DFT results

| crystal | space group | case | experimental value | theory | remark | result |
|---|---|---|---|---|---|---|
| PtS₂Se₂Zr | - | two-dimensional crystal | - | revPBE | - | CBM effective mass 0.50 m_0 |
| Al₅As₂P₃ | Cm | - | - | PET-OMat-S (machine-learned potential) | - | GH 43.33 GPa; E_Hill 109.2 GPa; Poisson's ratio (Voigt–Reuss–Hill average) 0.260; empirical Vickers hardness estimate 6.543 GPa; aggregate compressional wave velocity VP 6.827 km s⁻¹; polycrystalline shear wave velocity 3.888 km s⁻¹ |
| ZrSn3S7Te | R3m | - | - | SevenNet-0 (machine-learned potential) | - | GH 13.77 GPa; E_Hill 35.70 GPa; elastic stiffness c11 50.61 GPa; elastic stiffness c12 19.75 GPa; elastic stiffness c13 17.25 GPa; elastic stiffness c33 52.99 GPa |
| HfO₆Si₂ | C2/c | - | - | MACE-MPA-0 (machine-learned potential) | - | frequency of the lowest Γ-point optical mode (negative values denote imaginary frequencies) 97.64 cm-1 |
| CGeSi₂ | P-4m2 | - | - | PET-OMAD-S (machine-learned potential) | - | ΔEf 0.24 eV per atom |
| rock-salt InN | Fm-3m | at 3 GPa | InN (phase not stated) at ambient pressure: band gap 0.7 eV (approximate, revised value) | PBE+rVV10L | - | calculated E_gap 0.00 eV |
| EuMnO2 | R-3m | -1% biaxial strain in the (0001) plane | - | PBE | not the ground state | a-axis lattice constant 3.387 Å; length of lattice vector c 16.21 Å; volumetric mass density 7.389 g/cm3; average nearest-neighbor distance 2.340 Å; minimum distance from O to its nearest neighbors 2.300 Å; longest O bond length in the first coordination shell 2.459 Å |
| Al₂GaInO₆ | Cm | - | - | mBJ | - | hole effective mass mh* harmonically averaged over directions 3.550 m_0 |
| AuMgPbY | F-43m | +2% biaxial strain in the (001) plane | - | HSE03 | doubtful: the step to a band edge, which was taken from another method's bands, may not hold here | calculated E_gap 0.00 eV |
| SeZn | - | - | shear modulus 29.1 GPa, Young's modulus 66 GPa (single crystal), C11 85.9 GPa (295 K, ultrasonic pulse echo), C12 46.2 GPa, C44 39.84 GPa (cubic, single crystal, 300 K, ultrasonic), Poisson's ratio 0.28 (polycrystal, CVD) | PET-OMat-S (machine-learned potential) | - | GH 27.72 GPa; E_Hill 71.30 GPa; elastic stiffness c11 78.84 GPa; elastic stiffness c12 44.00 GPa; elastic stiffness c44 37.84 GPa; Poisson's ratio (Voigt–Reuss–Hill average) 0.286 |
| CoFe₄NiPt₂ | Cm | - | - | r2SCAN | - | density of electronic states g(E) within roughly 0.2 eV on either side of the Fermi level 0.681 states/eV per atom; spin polarization near the Fermi level -59.70 %; largest atomic spin magnetic moment 3.129 μ_B |
| O₄RuTi | P2₁/c | at 2.5 GPa | - | PBE | - | density of electronic states g(E) within roughly 0.4 eV on either side of the Fermi level 0.633 states/eV per atom; spin polarization near the Fermi level -15.47 %; largest atomic spin magnetic moment 0.323 μ_B |
| SiTa | P6₃/mmc | at 4.5 GPa | - | optB88-vdW | doubtful | mean magnitude of the group velocity on the Fermi surface 3.801 10⁵ m/s |
| trigonal Te | - | +2.4% uniaxial strain along [1-100] | - | LDA | - | frequency of the lowest Γ-point optical mode (negative values denote imaginary frequencies) 78.08 cm-1 |
| CCdSeZr | P3m1 | - | - | vdW-DF | - | V/N 24.5 Å³ per atom |
| SiGe | I-4m2 | +1% uniaxial strain along [110] | - | r2SCAN | - | E_strain 0.828 meV per atom; uniaxial normal stress (compression negative) 1.197 GPa |